1. SrSbSe2F (P4/nmm), sheet, 2-layer stack: PET-MAD-S 1.6+D3(BJ) (machine-learned potential) energy of cleavage 0.5 J m-2
2. In4AlP4Sb (Cm), (010) surface, 6.3 Å film: DFT-PBE ionization potential (IP) 5.2 eV
3. HfSiC2 (P6_3mc), substitutional antimony on the silicon site, at a (0001) biaxial strain of +0.8% (ordered structure's axes), site fraction 1/8: DFT-PBE (remark: doubtful: it includes the strain energy of another functional's geometry) ΔE_sub 2.4 eV
4. In7P2As5 (R3m), substitutional germanium on the arsenic site (site 2 of 5), x_Ge = 20%: DFT-r2SCAN calculated highest occupied to lowest unoccupied eigenvalue gap 0.000 eV
5. Li6AgZn (R-3m): PET-OMat-S (machine-learned potential) Hill-averaged shear modulus GH 7.03 GPa, aggregate Young's modulus Y (VRH) 19.21 GPa, C11 42.19 GPa, C12 17.79 GPa, C13 11.64 GPa, C33 48.31 GPa
6. YScN2 (010) surface (C2/m), 6.6 Å thin film: DFT-PBEsol surface energy σ 2.3 J m-2
7. CuPt-ordered In0.5Ga0.5Sb (11-20) surface, 11.2 Å thin film: DFT-PBE (remark: doubtful: it includes the strain energy of another functional's geometry) surface energy σ 0.4 J m-2
8. HfPtS4 (P2/m): r²SCAN+D3(BJ) (remark: doubtful: the cell's symmetry or starting geometry may have kept it from a lower structure) harmonic mean of the directional hole effective masses 0.665 mₑ
9. ZrSnS3Se (P3m1), substitutional phosphorus on the sulfur site (site 2 of 3), site fraction 1/12: r²SCAN+D3(BJ) lattice constant a 3.691 angstrom, lattice constant c 12.05 angstrom, average nearest-neighbor distance at the 3-coordinate dopant site 2.579 angstrom, relative variation of the volume per atom 0.236 %
10. GaAl3O6 (R3), In substituting for Ga, 1 in 4: HSE06@PBE calculated widest DOS gap near the Fermi level EF 6.255 eV, calculated highest occupied to lowest unoccupied eigenvalue gap 6.255 eV; vs measured: GaAl3O6 (alloy, R-3c): band gap 7.88 eV (film, XPS energy-loss onset)
11. ordered Mg0.5Zn0.5O (11-20) surface (R-3m), 4.6 Å thin film: PET-OMat-S (machine-learned potential) surface energy σ 1.8 J m-2
12. alpha-lead(II) oxide, sheet, 1-layer slab: WC (remark: doubtful: it includes the strain energy of another functional's geometry) formation energy per atom -1.1 eV atom⁻¹
13. CoPtSi4 (R-3m): MACE-MPA-0 (machine-learned potential) incompressibility 164 GPa
14. TaNb2N3 (Amm2): DFT-PBE formation energy per atom -1.1 eV atom⁻¹
15. SnGe (F-43m), (110) surface, 4.4 Å film, hydrogen-capped: DFT-PBE EA 3.5 eV
16. GaAl3SbAs3 (Pm): DFT-r2SCAN formation energy per atom -0.5 eV atom⁻¹
17. InAl2P3 (P3m1), biaxial ε∥ = -2.4% in (0001) ∥ {111}_cubic: DFT-PBEsol lattice constant a 3.866 angstrom, lattice constant c 9.857 angstrom
18. Nb3CN2 (I4/mmm): WC density of states within about 0.4 eV of the Fermi energy 0.453 states/eV per atom
19. MoSi (P2_13), substitutional bismuth on the silicon site, x_Bi = 25%: DFT-r2SCAN density of states within about 0.4 eV of the Fermi energy 0.556 states/eV per atom
20. ordered WS0.25Se1.75 (Cm): HSE06@PBE calculated Eg 1.4 eV
21. BeZn3S3Se (P3m1), neutral zinc vacancy (site 2 of 3), 32-atom supercell, referenced to the pure elements: DFT-PBE (remark: doubtful: it includes the strain energy of another functional's geometry) defect formation energy 3.2 eV
22. CdZnAl3GaO8 (R3m): MACE-MPA-0 (machine-learned potential) Hill-averaged shear modulus GH 71.60 GPa, aggregate Young's modulus Y (VRH) 188.2 GPa, ω_max(Γ) of the simulation cell 759.8 cm⁻¹, ΔE_mix vs. F-43m CdZnGa4O8 and F-43m CdZnAl4O8 4.738 meV atom⁻¹, Hill-averaged Poisson ratio 0.314, speed of sound (longitudinal, polycrystalline) 7.173 km/s
23. TiNbC2 (R-3m): DFT-PBEsol lattice constant a 3.096 angstrom, lattice constant c 15.13 angstrom, calculated density 6.538 g/cc, mean nearest-neighbor separation 2.179 angstrom, minimum interatomic distance 2.171 angstrom
24. B33 HfNi (Cmcm): SevenNet-l3i5 (machine-learned potential) formation energy per atom -0.5 eV atom⁻¹; vs measured: formation enthalpy -96.6 kJ/mol, or -0.5006 eV/atom (298 K, direct synthesis calorimetry)